Calculated properties

[DFT (LDA)] W2MoGeSi5 (No. 42): formation enthalpy = -0.41 eV per atom
[DFT (r2SCAN)] In3Ga3Sb2As4 (Cm): formation enthalpy = -0.32 eV per atom
[HSE06@PBE] LiGaSe2 (I-42d): calculated smallest direct gap = 3.066 eV; vs measured: band gap 3.4 eV (powder, optical band gap)
[DFT (PBEsol)] Sc2InGaO6 (P-3m1): frequency of the lowest Γ-point optical mode (negative values denote imaginary frequencies) = 68.93 1/cm, direction-averaged optical dielectric constant = 4.783, n_avg (long-wavelength limit, mean over directions) = 2.187, Δn (ne − no) = -0.047
[DFT (PBEsol)] GaAlN2 (No. 115), (100) face, 4.7 Å film: calculated smallest direct gap = 1.557 eV
[vdW-DF-cx] VNbS4 (No. 65) (remark: doubtful: it includes the strain energy of another functional's geometry): formation enthalpy = -1.06 eV per atom
[TPSS] LiCaN (No. 62) (remark: doubtful: it includes the strain energy of another functional's geometry): formation enthalpy = -0.69 eV per atom; vs measured: formation enthalpy -217 kJ/mol, or -0.749 eV/atom (powder, high-temperature oxide melt drop solution calorimetry)
[DFT (r2SCAN)] NiAl2 (No. 71), (001) face, 12.0 Å film (remark: doubtful: it includes the strain energy of another functional's geometry): E_surf = 1.80 J/m^2
[SCAN] NaLiPt4 (No. 216), neutral Pt on the Li site (PtLi), 24-atom cell: DOS near EF (about ±0.4 eV) = 0.543 states/eV per atom
[DFT (r2SCAN)] PbSrNb2O6 (No. 121), (100) face, 5.7 Å film: work function = 2.98 eV
[DFT (PBEsol)] Rb2PdC2 (No. 164), (11-20) face, 8.0 Å film: E_surf = 0.35 J/m^2
[DFT (PBEsol)] In2AlGa3As6 (No. 5): mean Ga–neighbor distance (4 nearest neighbors) = 2.469 Å, mean Al–neighbor distance (4 nearest neighbors) = 2.469 Å
[HSE06@PBE] CaMg2Bi2 (No. 164), (11-20) face, 7.1 Å film: electron affinity = 3.56 eV
[DFT (PBEsol)] Zr3TiO8 (I-42m) (remark: doubtful: the cell and its end members may not have kept one structure): mixing enthalpy with respect to P42/nmc ZrO2 and P42/nmc TiO2 = -23.61 meV atom⁻¹
[HSE06@PBE] K2CaC2O6 (R-3m): calculated largest gap near EF = 6.536 eV, calculated ε(lowest unoccupied) − ε(highest occupied) = 6.536 eV
[revPBE+D3] β-GaSe (P63/mmc), sheet, 1 layer: calculated electronic band gap = 2.31 eV; vs measured: GaSe (P63/mmc): band gap 3.5 eV (film, doped, 1 layer, 77 K, scanning tunnelling spectroscopy)